First-principles data

With HSE06 hybrid DFT, we obtain for tetragonal Al$_{2}$GeSe [I-42d, tetragonal] a hole Fermi surface complexity factor (HSE06) of 6.3, a HSE06 hole effective mass along the lightest direction of 0.57 m_e, a HSE06 hole effective mass along the heaviest direction of 0.82 m_e, a HSE06 minimum direct VB1–VB2 splitting near the VBM of 0.02 eV, an assured hole complexity factor calculated with the HSE06 hybrid functional of 1.9 and an assured hole DOS mass m$_{dh}$ calculated with the HSE06 hybrid functional of 1.54 m_e. Calculations on the (101) face of triclinic Mg$_{4}$Mn$_{5}$Te$_{3}$O$_{18}$ [P-1, triclinic] with r2SCAN meta-GGA yield a surface energy γ of 0.8 J/m². Calculations on orthorhombic zinc diphosphide (ZnP$_{2}$) [Imm2, orthorhombic] with r2SCAN meta-GGA yield an incompressibility of 83 GPa. Experimentally, ZnP2 (P43212) has a bulk modulus of 62.91 GPa (listed as experimental). Calculations on the (100) face of monoclinic RhBiSb [P2$_{1}$/c, monoclinic] with the study of adsorption in HSE06+D4 (starting from r²SCAN's structures) yield a H adsorption energy (HSE06+D4) of -0.27 eV, an energy of adsorption of CO from the D4-corrected HSE06 hybrid functional of -1.79 eV and a HSE06-D4 adsorption energy of H relative to that of CO of 1.52 eV.